First-principles data

| Compound | Symmetry | System | Method | Volume [Å³ per atom] | expt. |
|---|---|---|---|---|---|
| ScFeRu2 | Fm-3m, #225 | - | r2SCAN meta-GGA | 15 | - |
| ScSiSe3 | R-3 | - | r²SCAN+rVV10 | 24 | - |
| (SF2)(N3S3F3) | P1 | - | r²SCAN+D4 | 16 | - |
| Er3V2B10 | P6/mmm, #191 | - | GGA-PBE | 10 | - |
| NaNbB2O6 | C2/c | - | r2SCAN meta-GGA | 9 | - |
| NaBiS2 (sodium bismuth sulfide) | C2/c, #15 | - | rev-vdW-DF2 | 24 | - |
| CsLaYCl7 | Cmcm | - | r²SCAN+rVV10 | 29 | - |
| LuNiAs | P6_3/mmc, #194 | NM calculation | r2SCAN meta-GGA | 17 | - |
| Ca4Pd3Pt3Be2 | R-3m, #166 | - | r2SCAN meta-GGA | 17 | - |
| ScRuSn | P-62m, #189 | - | r2SCAN meta-GGA | 19 | - |
| MoCr4GaSi2 | I4/mcm, #140 | - | r2SCAN meta-GGA | 14 | - |
| Be3H4Cl2 | P1, #1 | - | HSE06 hybrid DFT | 14 | - |
| TmIrPt2B | P4mm, #99 | - | GGA-PBE | 16 | - |
| CsCuS2 | Cmcm, #63 | - | GGA-PBE | 35 | - |
| GeSi2O6 | I-42d, #122 | - | GGA-PBE | 16 | - |
| Ba4Co4O11 | R-3m, #166 | - | r²SCAN+U | 14 | - |
| NaBiMn2O6 | R3, #146 | - | r²SCAN+rVV10 | 12 | - |
| BaB2O4 (BBO) | P2_1/c, #14 | - | r²SCAN+rVV10 | 11 | BaB2O4 (R3c): volume 13.70 Å³/atom (153 K, diffraction) |
| Mn3SiC | I4/mcm, #140 | - | DFT-LDA | 10 | - |
| CsNaLu3F11 | P-6m2 | - | GGA-PBE | 17 | - |
| Tl6SeI4 (thallium selenoiodide) | P4/mnc, #128 | - | r²SCAN+rVV10 | 37 | volume 37.04 Å³/atom (diffraction) |
| kutnohorite CaMn(CO3)2 | - | - | r²SCAN+U | 11 | - |
| GdMnGe2O7 | Cmme, #67 | - | r²SCAN+U | 11 | - |
| BeSiN2 | Pm | - | r²SCANh | 8 | BeSiN2 (Pna21): volume 8.36 Å³/atom (diffraction) |